r²SCAN run on Hf2N2O [P2, No. 3] finished: V/N = 12.4 Å³ per atom
GGA-PBEsol run on SnGeSi4O12 [C2, No. 5] finished: V/N = 13.6 Å³ per atom
PET-OMat-S (machine-learned potential) run on fluorite-type magnesium fluoride [Fm-3m, No. 225] finished: V/N = 10.4 Å³ per atom; vs experimental value: MgF2 (P42/mnm): volume 10.87 Å³/atom (diffraction)
MACE-MPA-0 (machine-learned potential) run on MnCoP [Pnma, No. 62] finished: V/N = 11.3 Å³ per atom; vs experimental value: volume 11.63 Å³/atom (diffraction)
SevenNet-0 (machine-learned potential) run on Sn3SSeTe [P3m1, No. 156] finished: V/N = 29.0 Å³ per atom
r²SCAN run on Nb3WO8 [Cmmm] finished: V/N = 11.6 Å³ per atom
r2SCAN+rVV10 run on MoTe4Br [P-1, No. 2], at p = 4 GPa finished: V/N = 27.2 Å³ per atom
PET-MAD-S 1.6 (machine-learned potential) run on IrPt2NiSi2 [R-3m], at 4 GPa finished: V/N = 14.5 Å³ per atom
GGA-PBEsol run on Mg4ZnCdO6 [Pm], -0.5% biaxial strain in the (001) plane finished: V/N = 10.0 Å³ per atom
MACE-MPA-0 (machine-learned potential) run on TaNbN2 [C2/m, No. 12], at p = 1.5 GPa finished: V/N = 11.3 Å³ per atom
PET-OMat-S (machine-learned potential) run on Fe3CoNi2P3 [Amm2] finished: V/N = 11.0 Å³ per atom
Stillinger-Weber (force field) run on 6H-zinc sulfide, (0001) biaxial strain, ε = -1.6% finished: V/N = 19.5 Å³ per atom; vs experimental value: unstrained ZnS (16-layer polytype, P63mc): volume 19.78 Å³/atom (diffraction)
PET-OMat-S (machine-learned potential) run on titanium dioxide (anatase), under uniaxial strain of -1.5% in the [001] direction finished: V/N = 11.6 Å³ per atom; vs experimental value: unstrained TiO2 (I41/amd): volume 11.36 Å³/atom (diffraction)
GGA-PBEsol run on LiLaZn4Ge4 [P4mm], -3% uniaxial strain along [110] finished: V/N = 18.6 Å³ per atom
MACE-MPA-0+D3(BJ) (machine-learned potential) run on lanthanum yttrium oxide [P3m1, No. 156] finished: V/N = 14.9 Å³ per atom
PET-OMAD-S (machine-learned potential) run on KBiHf2O6 [Amm2, No. 38], (001) biaxial strain, ε = +1.5% finished: V/N = 14.2 Å³ per atom
GGA-PBEsol run on h-ZrRuP [P-62m] finished: V/N = 14.9 Å³ per atom
RPBE run on wurtzite beryllium telluride [P63mc, No. 186], (0001) biaxial strain, ε = -1.5% finished: V/N = 22.7 Å³ per atom
GGA-PBEsol run on ZrTaC2 [P4/mmm], +0.8% biaxial strain in the (001) plane finished: V/N = 11.9 Å³ per atom
GGA-PBE run on PbLa2TiO6 [R32, No. 155], at p = 6 GPa finished: V/N = 16.4 Å³ per atom
DFT-LDA run on MnZn3 [Pm-3m, No. 221] (remark: not the ground state; doubtful) finished: V/N = 12.2 Å³ per atom; vs experimental value: volume 14.38 Å³/atom (diffraction)
MACE-MPA-0 (machine-learned potential) run on Zn2SeTe [P2, No. 3] finished: V/N = 24.0 Å³ per atom
PET-OMat-S (machine-learned potential) run on Ga4PAs3 [P-43m, No. 215] finished: V/N = 23.1 Å³ per atom
MACE-MPA-0 (machine-learned potential) run on Lu2ScInN4 [I-4m2, No. 119], (110) biaxial strain, ε = -1.5% finished: V/N = 12.4 Å³ per atom